Calculated properties

tetragonal Rh<sub>3</sub>Mg<sub>2</sub>In in P4/mmm, using the Rh<sub>3</sub>Zn<sub>2</sub>In cell parameters / SevenNet-0 (machine-learned potential) / bulk modulus B<sub>0</sub> 194 GPa
cubic V<sub>3</sub>Pt in Pm-3m / r2SCAN / V/N 13.8 Å³/atom; vs experiment: volume 15.04 Å³/atom (diffraction)
rhombohedral Mo<sub>6</sub>AgSe<sub>8</sub> in R-3 / HSE06 / theoretical energy gap 0.00 eV; vs experiment: band gap 0 eV (Chevrel phase, a metal, no gap)
monoclinic Pd<sub>3</sub>Cu<sub>7</sub> in C2/m, -1.2% uniaxial strain parallel to [001] / MACE-MPA-0 (machine-learned potential) / V/N 13.1 Å³/atom
monoclinic C<sub>6</sub>H<sub>9</sub>N<sub>3</sub>S<sub>2</sub> in P2<sub>1</sub>, biaxially strained by +3% in the (001) plane / HSE06+D3(BJ) / theoretical energy gap 2.94 eV
Ni3Te4 in R-3m, at 20 GPa / HSE06 / DOS near E<sub>F</sub> (about ±0.2 eV) 0.481 states/eV per atom
triclinic SrCu<sub>2</sub>BiF<sub>8</sub> in P-1 / PBEsol / net spin moment 0.08 μ_B/atom
KCrOsO6 in P312 / TM / net spin moment 0.33 μ_B/atom
tetragonal NaCaIrH<sub>6</sub> in P4/nmm, biaxially strained by +0.8% in the (001) plane / PBEsol / strain energy per atom 0.352 meV/atom / mean in-plane normal stress in the tension-positive convention 0.738 GPa
CoRh4 in I4/m, on the lattice of IrRh4 / PBEsol / net spin moment 0.45 μ_B/atom
trigonal LaCu<sub>2</sub>As<sub>2</sub> in P-3m1 / r2SCAN / theoretical energy gap 0.00 eV
trigonal GaAlAs<sub>2</sub> in P3m1 / evGW0@PBEsol / theoretical energy gap 1.72 eV